First-principles data

## SrMg<sub>4</sub>Ga<sub>2</sub> (Cmmm), (1 0 0) facet, 9.0-Å-thick slab
PET-OMAD-S (machine-learned potential) results
surface energy: 0.79 J/m2

## TiHf<sub>2</sub>NbC<sub>4</sub> (R3m), (11-20) facet, 6.4-Å-thick slab
HSE06 results
density of states within about 0.2 eV of the Fermi level: 0.316 states/eV per atom

## CoSb2-type RhP<sub>2</sub>
r²SCAN results
onset of strong absorption (10 per μm): 1.392 eV
reflectance at 589 nm: 46.10 %
refractive index at 589 nm: 4.900
extinction coefficient at 589 nm: 1.247
refractive index at 193 nm: 1.710
extinction coefficient at 193 nm: 2.254

## Sc2PdCu2, (110) film, about 12 Å thick (on the ordered crystal's own axes), with Au for the outermost Cu
PBEsol results
work function: 3.99 eV

## HfMoGe (Pnma), (1 0 0) facet, 3.5-Å-thick slab
HSE12s results
density of states within about 0.2 eV of the Fermi level: 0.662 states/eV per atom

## A15 Nb<sub>3</sub>Al, Ti<sub>Nb</sub> center, 1 of 24 replaced
BEEF-vdW results
density of states within about 0.4 eV of the Fermi level: 1.262 states/eV per atom

## BaMoO<sub>4</sub> (I4<sub>1</sub>/amd), molybdenum-site vanadium, 1 of 8 replaced
HSE06 results
lattice constant a: 8.029 Å
lattice constant c: 7.111 Å
mean distance from the doped site to its 4 nearest neighbours: 1.699 Å
change in volume per atom: -0.310 %

## AgAl (P4/mmm)
MACE-MPA-0 (machine-learned potential) results
volume: 16.9 Å³/atom
experiment: AgAl (R-3m): volume 17.18 Å³/atom (diffraction)

## BaGa<sub>2</sub>Ge<sub>2</sub> (Cmcm), V<sub>Ba</sub>[0] center, 30-atom host supercell, chemical potentials taken from the elemental phases
PBEsol results
defect formation energy: 3.06 eV

## anticotunnite Mg<sub>2</sub>Si, (0 1 0) facet, 4.2-Å-thick slab
LDA results
remark: doubtful: it includes the strain energy of another functional's geometry
surface energy: 0.84 J/m2

## VW<sub>2</sub>Ge<sub>3</sub>Si<sub>3</sub> (I4mm), (1 1 0) facet, 4.6-Å-thick slab
r²SCAN results
surface energy: 1.87 J/m2

## B<sub>2</sub>AsP (P-4m2)
r2SCANh results
median energy of the optical transitions: 6.705 eV

## LuB<sub>2</sub>C (Pbam), (0 1 0) facet, 13.5-Å-thick slab
HISS results
work function: 3.68 eV

## Ti<sub>5</sub>Ir<sub>6</sub>Zn (Immm), (0 0 1) facet, 12.3-Å-thick slab
PET-OMat-S (machine-learned potential) results
surface energy: 2.32 J/m2

## Pb<sub>2</sub>CdS<sub>3</sub> (Immm), V<sub>Pb</sub>[0] center, 30-atom host supercell, chemical potentials taken from the elemental phases
r²SCAN results
defect formation energy: 2.34 eV

## Y<sub>3</sub>AlSe<sub>2</sub> (Immm), (0 0 1) facet, 12.7-Å-thick slab
HSE06 results
calculated band gap: 0.00 eV

## Ca<sub>2</sub>Cu<sub>2</sub>Sn (C2/c)
r²SCAN results
volume: 21.9 Å³/atom

## Hf2TiV2S10 (P-3m1), neutral S vacancy (site 2 of 5), 45-atom cell
r2SCAN+rVV10 results
density of states within about 0.4 eV of the Fermi level: 0.377 states/eV per atom
spin polarisation near the Fermi level: 84.35 %
net spin moment of the cell: 8.001 μB
largest spin moment on one atom: 1.249 μB

## VAu<sub>3</sub> (P4/nmm), (1 0 0) facet, 6.2-Å-thick slab
LDA results
remark: doubtful: it includes the strain energy of another functional's geometry
surface energy: 1.86 J/m2

## BaPt3Cu2 (P6/mmm), neutral Cu-on-Pt antisite, 36-atom cell, from the pure elements
HSE06 results
remark: doubtful: it includes the strain energy of another functional's geometry
defect formation energy: 0.68 eV

## PbGe2Br6 (C2/m), sheet, 1 layer
rVV10 results
electron affinity: 4.48 eV

## Ti2Pt3Pd3 (P63/mmc), neutral Pt vacancy, 48-atom cell, from the pure elements
BEEF-vdW results
remark: doubtful: it includes the strain energy of another functional's geometry
defect formation energy: 2.12 eV

## MgZn3SeSTe2 (C2)
HSE06 results
calculated band gap: 2.12 eV

## Zr<sub>3</sub>GaN (Cmcm), (1 1 0) facet, 6.4-Å-thick slab
r²SCAN results
work function: 3.40 eV

## Pb4Cd2Te3Se3 (C2)
HSE06 results
volume: 30.5 Å³/atom

## BaCu<sub>2</sub>O<sub>4</sub> (I4<sub>1</sub>/a), V<sub>O</sub>[0] center, 28-atom host supercell, chemical potentials taken from the elemental phases
SevenNet-l3i5 (machine-learned potential) results
defect formation energy: 1.23 eV

## Ti<sub>4</sub>CP<sub>2</sub>N (P-3m1), (11-20) facet, 7.8-Å-thick slab
HSEsol results
calculated band gap: 0.00 eV

## Ba<sub>3</sub>La<sub>3</sub>YO<sub>9</sub> (R3)
AM05 results
remark: doubtful: it includes the strain energy of another functional's geometry
energy of mixing from Ba3Y4O9 and Ba3La4O9 in the R3 structure: 15.66 meV/atom

## MnFe<sub>2</sub>Ni<sub>4</sub>Ga (Amm2)
PET-OMat-S (machine-learned potential) results
elastic Debye temperature: 437.0 K

## Ca4N2ClI (R-3m), (11-20) surface, 9.2 Å film
HSE12s results
calculated smallest direct gap: 1.814 eV

## LaZn<sub>4</sub> (Cmcm)
PET-OMat-S (machine-learned potential) results
energy of formation: -0.33 eV/atom
experiment: formation enthalpy -162 kJ/mol, or -0.336 eV per atom (give or take 0.031, at 298 K, by solution calorimetry in tin)

## RuMn<sub>3</sub>S<sub>6</sub> (R-3), Ni<sub>Mn</sub> center (site 1 of 2), 1 of 9 replaced
PBEsol results
remark: not the ground state
density of states within about 0.4 eV of the Fermi level: 0.638 states/eV per atom
spin polarisation near the Fermi level: -16.80 %
net spin moment of the cell: 18.97 μB
largest spin moment on one atom: 2.367 μB